{"compound": "hexagonal Rb2Ag2SeTe", "space_group": "#187", "method": "HSEsol", "calculated largest eigenvalue gap in the neighborhood of the Fermi level [eV]": 0.637, "calculated gap between the highest occupied and lowest unoccupied levels [eV]": 0.637}
{"compound": "trigonal ScIn2N3", "space_group": "#164", "system": "Hf incorporated on the Sc sublattice (Hf_Sc), 1 out of 4", "method": "HSE06", "calculated largest eigenvalue gap in the neighborhood of the Fermi level [eV]": 1.951, "calculated gap between the highest occupied and lowest unoccupied levels [eV]": 0.000}
{"compound": "M-type lutetium tantalate", "system": "Te incorporated on the Lu sublattice (Te_Lu), 1 out of 4", "method": "HSE06", "calculated largest eigenvalue gap in the neighborhood of the Fermi level [eV]": 3.179, "calculated gap between the highest occupied and lowest unoccupied levels [eV]": 0.973, "total spin moment per cell [Bohr magnetons]": 1, "max. atomic spin moment ms [Bohr magnetons]": 0.238}
{"compound": "monoclinic W3MoSe3Te5", "space_group": "#8", "system": "neutral vacant Te site (Va_Te) (site 2 of 5), cell size N_atoms = 24", "method": "HSE06", "calculated largest eigenvalue gap in the neighborhood of the Fermi level [eV]": 0.811, "calculated gap between the highest occupied and lowest unoccupied levels [eV]": 0.811}
{"compound": "CdAl2SnO6", "space_group": "P-3m1", "system": "neutral O vacancy (next to 3 Al), 30-atom cell", "method": "PBEsol0", "calculated largest eigenvalue gap in the neighborhood of the Fermi level [eV]": 1.230, "calculated gap between the highest occupied and lowest unoccupied levels [eV]": 1.230}
{"compound": "Rb2NaInF6", "space_group": "Fm-3m", "system": "Li substituting for Na, 1 in 4", "method": "DSH", "calculated largest eigenvalue gap in the neighborhood of the Fermi level [eV]": 11.77, "calculated gap between the highest occupied and lowest unoccupied levels [eV]": 11.77}
{"compound": "tetragonal Sr3AsClBr2", "space_group": "#123", "system": "neutral Br on the Cl site (Br_Cl), cell size N_atoms = 28", "method": "LDA", "calculated largest eigenvalue gap in the neighborhood of the Fermi level [eV]": 1.598, "calculated gap between the highest occupied and lowest unoccupied levels [eV]": 1.598}
{"compound": "monoclinic MgCd7Se6Te2", "space_group": "#5", "method": "HSE06", "calculated largest eigenvalue gap in the neighborhood of the Fermi level [eV]": 1.554, "calculated gap between the highest occupied and lowest unoccupied levels [eV]": 1.554}
{"compound": "triclinic In3Al4As4Sb3", "space_group": "#1", "system": "neutral Sb on the In site (Sb_In) (next to 4 Sb), cell size N_atoms = 42", "method": "HSE06", "calculated largest eigenvalue gap in the neighborhood of the Fermi level [eV]": 0.413}
{"compound": "monoclinic Ge5Si7", "space_group": "#3", "method": "r2SCAN", "calculated largest eigenvalue gap in the neighborhood of the Fermi level [eV]": 0.720, "calculated gap between the highest occupied and lowest unoccupied levels [eV]": 0.720}
{"compound": "monoclinic Cd3HgZn3Te7", "space_group": "#8", "system": "Mn incorporated on the Zn sublattice (Mn_Zn) (site 2 of 3), 1 out of 9", "method": "DD-RSH-CAM", "calculated largest eigenvalue gap in the neighborhood of the Fermi level [eV]": 1.496, "calculated gap between the highest occupied and lowest unoccupied levels [eV]": 1.496, "total spin moment per cell [Bohr magnetons]": 5, "max. atomic spin moment ms [Bohr magnetons]": 4.620}
{"compound": "monoclinic Cs3RbAg2Bi2", "space_group": "#6", "system": "neutral vacant Bi site (Va_Bi) (site 2 of 2), cell size N_atoms = 32", "method": "PBEsol", "remark": "doubtful: the moment doesn't fit the electron count, so bands are partly filled on this k-mesh", "calculated largest eigenvalue gap in the neighborhood of the Fermi level [eV]": 0.661, "calculated gap between the highest occupied and lowest unoccupied levels [eV]": 0.000}
{"compound": "monoclinic GeSi5", "space_group": "#6", "method": "r²SCAN+rVV10+SOC", "calculated largest eigenvalue gap in the neighborhood of the Fermi level [eV]": 0.503, "calculated gap between the highest occupied and lowest unoccupied levels [eV]": 0.503}
{"compound": "NbVO5", "space_group": "P21/m", "system": "Ta substituting for V, 25% Ta", "method": "HSE06", "calculated largest eigenvalue gap in the neighborhood of the Fermi level [eV]": 3.351, "calculated gap between the highest occupied and lowest unoccupied levels [eV]": 3.351}
{"compound": "orthorhombic KH8N3", "space_group": "#20", "system": "P incorporated on the N sublattice (P_N) (3-fold site), 1 out of 18", "method": "OFR2", "calculated largest eigenvalue gap in the neighborhood of the Fermi level [eV]": 2.309, "calculated gap between the highest occupied and lowest unoccupied levels [eV]": 2.309}
{"compound": "rhombohedral GaAl5Sb6", "space_group": "#146", "method": "SCAN+rVV10", "calculated largest eigenvalue gap in the neighborhood of the Fermi level [eV]": 0.925, "calculated gap between the highest occupied and lowest unoccupied levels [eV]": 0.925}
{"compound": "monoclinic K2Li2PbO4", "space_group": "#12", "system": "neutral Li interstitial (Li_i), cell size N_atoms = 27", "method": "HSE06", "remark": "doubtful", "calculated largest eigenvalue gap in the neighborhood of the Fermi level [eV]": 2.597}
{"compound": "InAlS2", "space_group": "Pnma", "system": "neutral Al vacancy, 32-atom cell", "method": "rVV10", "calculated largest eigenvalue gap in the neighborhood of the Fermi level [eV]": 0.619, "calculated gap between the highest occupied and lowest unoccupied levels [eV]": 0.000}
{"compound": "rhombohedral gallium(II) sulfide (GaS)", "space_group": "#166", "method": "PBE0", "calculated largest eigenvalue gap in the neighborhood of the Fermi level [eV]": 3.116, "calculated gap between the highest occupied and lowest unoccupied levels [eV]": 3.116, "expt.": "GaS (3-layer polytype, R-3m): band gap 2.55 eV (film, room-temperature photoluminescence)"}
{"compound": "monoclinic Na2ScCrSe4", "space_group": "#10", "method": "HSE06", "calculated largest eigenvalue gap in the neighborhood of the Fermi level [eV]": 1.273, "calculated gap between the highest occupied and lowest unoccupied levels [eV]": 1.273, "max. atomic spin moment ms [Bohr magnetons]": 3.191}
{"compound": "trigonal Ba3Rh2BiO9", "space_group": "#164", "method": "HSE06", "remark": "doubtful: the moment doesn't fit the electron count, so bands are partly filled on this k-mesh", "calculated largest eigenvalue gap in the neighborhood of the Fermi level [eV]": 0.326, "calculated gap between the highest occupied and lowest unoccupied levels [eV]": 0.000, "max. atomic spin moment ms [Bohr magnetons]": 0.836}
{"compound": "monoclinic Ag2CdSiSeTe3", "space_group": "#8", "method": "HSE06", "calculated largest eigenvalue gap in the neighborhood of the Fermi level [eV]": 1.082, "calculated gap between the highest occupied and lowest unoccupied levels [eV]": 1.082}
{"compound": "monoclinic Y2ZrO5", "space_group": "#15", "system": "neutral Y interstitial (Y_i), cell size N_atoms = 32", "method": "HSE06", "calculated largest eigenvalue gap in the neighborhood of the Fermi level [eV]": 4.060, "calculated gap between the highest occupied and lowest unoccupied levels [eV]": 0.759, "total spin moment per cell [Bohr magnetons]": 1, "max. atomic spin moment ms [Bohr magnetons]": 0.197}
{"compound": "rhombohedral Ba2BiNbO6", "space_group": "#146", "system": "neutral vacant Ba site (Va_Ba) (site 1 of 2), cell size N_atoms = 30", "method": "SCAN+rVV10", "calculated largest eigenvalue gap in the neighborhood of the Fermi level [eV]": 2.621, "calculated gap between the highest occupied and lowest unoccupied levels [eV]": 0.000, "expt.": "Ba2BiNbO6 (double perovskite, R-3): band gap 2.8 eV (film, 300 K, UV-vis-NIR absorption)"}
{"compound": "YCuW2O8", "space_group": "P2/c", "system": "Ni substituting for Cu, 1 in 4", "method": "r2SCAN", "calculated largest eigenvalue gap in the neighborhood of the Fermi level [eV]": 0.837, "calculated gap between the highest occupied and lowest unoccupied levels [eV]": 0.107}
{"compound": "monoclinic Ga4Al4N7P", "space_group": "#8", "system": "neutral Ga on the Al site (Ga_Al) (site 4 of 4), cell size N_atoms = 32", "method": "HSE06", "calculated largest eigenvalue gap in the neighborhood of the Fermi level [eV]": 0.866, "calculated gap between the highest occupied and lowest unoccupied levels [eV]": 0.866}
{"compound": "monoclinic InGaAlP3", "space_group": "#4", "system": "neutral vacant P site (Va_P) (next to 1 Al, 2 Ga and 1 In), cell size N_atoms = 24", "method": "PBEsol", "calculated largest eigenvalue gap in the neighborhood of the Fermi level [eV]": 0.612, "calculated gap between the highest occupied and lowest unoccupied levels [eV]": 0.000}
{"compound": "tetragonal Ag6SiSO8", "space_group": "#141", "method": "HSE06", "remark": "doubtful", "calculated largest eigenvalue gap in the neighborhood of the Fermi level [eV]": 0.989}
{"compound": "M-type gadolinium tantalate", "system": "Cr incorporated on the Ta sublattice (Cr_Ta), 1 out of 4", "method": "PBEsol+SOC", "calculated largest eigenvalue gap in the neighborhood of the Fermi level [eV]": 1.476, "calculated gap between the highest occupied and lowest unoccupied levels [eV]": 0.088}
{"compound": "orthorhombic CaPtAs", "space_group": "#26", "system": "Ba incorporated on the Ca sublattice (Ba_Ca) (next to 4 As and 6 Pt), 1 out of 8", "method": "HSE06", "calculated largest eigenvalue gap in the neighborhood of the Fermi level [eV]": 0.359, "calculated gap between the highest occupied and lowest unoccupied levels [eV]": 0.359, "expt.": "undoped CaPtAs (I41md): band gap 0 eV (a metal, no gap)"}
{"compound": "trigonal Ga3BN3P", "space_group": "#156", "system": "neutral vacant Ga site (Va_Ga) (site 1 of 3), cell size N_atoms = 32", "method": "HSE06", "remark": "doubtful: the moment doesn't fit the electron count, so bands are partly filled on this k-mesh", "calculated largest eigenvalue gap in the neighborhood of the Fermi level [eV]": 0.427, "calculated gap between the highest occupied and lowest unoccupied levels [eV]": 0.000, "total spin moment per cell [Bohr magnetons]": 1.444, "max. atomic spin moment ms [Bohr magnetons]": 0.553}
{"compound": "orthorhombic Ca2AsH", "space_group": "#63", "method": "r2SCAN", "calculated largest eigenvalue gap in the neighborhood of the Fermi level [eV]": 1.396, "calculated gap between the highest occupied and lowest unoccupied levels [eV]": 1.396}